Computed values

crystal, space group, case, functional, remark, result, expt.
Bi2ZnZrO6, "R3, rhombohedral", "F dopant on an O site, 9b site (0.1, 0.73, 0.28), under growth conditions most favorable to the defect", r2SCAN with HSE06 band edges, further charges may be stable, E_form at the VBM (q = +1) -2.12 eV, -
zircon-type ZrSiO4, -, P dopant on a Si site neighboring an Y dopant on a Zr site, HSE06, -, (0/+1) CTL above the VBM 0.04 eV; (0/+1) CTL below the CBM 6.42 eV; (−2/0) CTL above the VBM 5.85 eV; (−2/0) CTL below the CBM 0.61 eV, -
Ca2Hf7O16, "R-3, rhombohedral", "N dopant on an O site, Wyck. 6c, x/a = 0, y/b = 0, z/c = 0.43", r2SCAN with HSE06 band edges, -, free-to-bound emission linewidth at 300 K (electron capture in charge state 0) 0.72 eV, -
LaYCuSi3, Fmmm, "(111) surface, ending in 2 Si over LaY", r2SCAN, -, isotropic part of the surface stress tensor (positive for tension) 1.2 N/m, -
(100) ScCrF6 surface, "Fm-3m, cubic", F termination above ScCrF4, r2SCAN+U, -, energy of the lowest unoccupied surface state below the CBM 0.89 eV; isotropic part of the surface stress tensor (positive for tension) -0.1 N/m, -
calcium fluoride (CaF2), "Fm-3m, cubic", vacant Ca site neighboring a F interstitial, HSE06, v_Ca–F_i(-3) may not be converged, pair binding energy (positive if bound) for Va_Ca^{-2} + F_i^{-1} ⇌ (Va_Ca–F_i)^{-3} -0.78 eV, -
perovskite yttrium scandate, -, "vacant Y site, optimal growth conditions for forming the defect", r2SCAN with HSE06 band edges, -, formation energy for E_F in the middle of the band gap -0.57 eV, -
(010) LuMoO4Br surface, "P-1, triclinic", OBr termination above LuO, r2SCAN, -, outward displacement of the outermost O atoms relative to the slab centre -0.17 Å; outward displacement of the outermost Br atoms relative to the slab centre 0.12 Å, -
C, Fd-3m, P on C's site next to S on C's site, HSE06, P_C–S_C(+3) may not be converged, pair binding energy (positive if bound) for Fermi energy at the valence band edge -3.30 eV, -
CdSe, P63mc, "F on Se's site, site 2b at 1/3 2/3 0.44", HSE06, -, (0/+1) CTL above the VBM 1.54 eV; (0/+1) CTL below the CBM 0.02 eV, -
(132) Mg4MnTe4Se surface, "I-4, tetragonal", "Mg termination above Mg2MnTe4Se, from the bulk band edges", HSE06, -, E_vac − E_VBM 6.29 eV, -
(110) Sc11Si10 surface, "I4/mmm, tetragonal", half a layer of Si termination above 2 Si and ScSi2, r2SCAN, -, outward displacement of the outermost Si atoms relative to the slab centre -0.02 Å, -
chalcopyrite silver aluminum telluride, -, -, r2SCAN+rVV10, -, atomic volume 30.2 Å³ per atom, volume = 29.31 Å³/atom (diffraction)
(100) CaCuP2O7 surface, "P21/c, monoclinic", Ca termination above O, r2SCAN, -, μ_loc (topmost Cu atoms) 0.69 μ_B, -
cubic BAs, F-43m, As on B's site, r2SCAN with HSE06 band edges, further charges may be stable, zero-phonon line for electron capture in charge state +2 1.09 eV; lattice relaxation energy for electron capture by the +2 charge state 0.10 eV; mean phonon energy ħω for electron capture at q = +2 45 meV; lower limit of the Huang-Rhys parameter for electron capture at q = +2 2.2; classical barrier for nonradiative electron capture in the +2 charge state 2.47 eV; peak emission energy E_em for electron capture at charge +2 (if radiative) 0.99 eV, -
(01-1) Gd5Y11O24 surface, "P1, triclinic", "GdO3 termination above 2 Y, from the bulk band edges", HSE06, -, E_vac − E_CBM 0.25 eV, -
zinc blende gallium arsenide, -, Ga-on-As antisite neighboring an interstitial H atom, r2SCAN, -, (0/+1) CTL above the VBM -0.04 eV; (−1/0) CTL above the VBM 0.26 eV, -
(110) ZnBeS2 surface, "Pna21, orthorhombic", "ZnS termination above ZnS and, on the other side, Zn termination above S", r2SCAN, -, avg. surface energy γ_s 0.57 J/m2; energy of the lowest unoccupied surface state below the CBM 0.10 eV; average tensile surface stress (τ_11 + τ_22)/2 0.1 N/m, -
Cu2HgSiTe2Se2, "C2, monoclinic", Li dopant on a Hg site, HSE06, -, (−1/0) CTL above the VBM 0.02 eV; (−1/0) CTL below the CBM 0.82 eV, -
(100) Gd5Ir2 surface, "C2/c, monoclinic", Gd termination above Ir, r2SCAN, -, outward displacement of the outermost Gd atoms relative to the slab centre -0.14 Å, -
BaZnPF, "P4/nmm, tetragonal", "vacant Zn site, optimal growth conditions for forming the defect", r2SCAN with HSE06 band edges, further charges may be stable, formation energy for E_F in the middle of the band gap 1.20 eV, -
calcite-type FeBO3, R-3c, "(01-12) surface, ending in half a plane of BO over O", r2SCAN+U, -, μ_loc (topmost Fe atoms) 3.90 μ_B, -
Ac3Si2S8I, "C2/c, monoclinic", S-on-Si antisite, HSE06, -, (+1/+2) CTL above the VBM 1.28 eV; (+1/+2) CTL below the CBM 2.73 eV; (0/+1) CTL above the VBM 1.30 eV; (0/+1) CTL below the CBM 2.71 eV; (−2/0) CTL above the VBM 1.90 eV; (−2/0) CTL below the CBM 2.11 eV, -
(110) Ba3Se4I2 surface, "C2/c, monoclinic", "Ba termination above Se and I, from the bulk band edges", r2SCAN+rVV10, -, E_vac − E_VBM 4.17 eV, -